Calculated properties

Crystal, Space group, experiment, Theory, Average volume per atom [Å3/atom]
monoclinic bismuth vanadium tetraoxide, #5, BiVO4 (Pbcn): volume = 13.51 Å³/atom (diffraction), r2SCAN, 15
monoclinic Sr3Au2Sb2, #12, -, r²SCAN+rVV10, 30
trigonal BaMnAsO6, #149, -, r²SCAN+U, 14
Sr2ZrPd3Sb4, P-4m2, -, r2SCAN, 25
CaZr2F10, C2/c, -, r2SCAN, 14
monoclinic C5H7N3O2S, #14, "volume = 10.78 Å³/atom (293 K, diffraction)", r²SCAN+rVV10, 10
CsRbRe2O8, R-3m, -, r2SCAN, 20
rhombohedral Cs3Bi3USe8, #166, -, r²SCAN+rVV10, 35
Na3Li5Cl8, R-3m, -, r2SCAN, 19
orthorhombic La2Ag3In, #69, -, r2SCAN, 25
rhombohedral Y2ZnSe, #166, -, r2SCAN, 25
tetragonal DyErCu2O2Se2, #99, -, r2SCAN, 16
Hf3CuZn12, P4/mmm, -, r2SCAN, 15
orthorhombic Au3Bi, #59, -, r2SCAN, 21
tetragonal LaAuSe, #129, -, r²SCAN+rVV10, 25
tetragonal Mn2RhPd9, #123, -, r2SCAN, 15
orthorhombic Ti8WSn2, #71, -, r2SCAN, 18
Ti4Sb, Imma, -, r2SCAN, 17
tetragonal CaLaPd4Si4, #123, -, r2SCAN, 18
monoclinic Ti7Bi4, #12, -, r2SCAN, 21
tetragonal HfTi4Fe5, #123, -, r2SCAN, 13
orthorhombic Ra(OH)2·3H2O, #62, -, r²SCAN+rVV10, 9
La6RhO12, R-3, -, r2SCAN, 16
cubic La4PdIn12, #229, -, r2SCAN, 26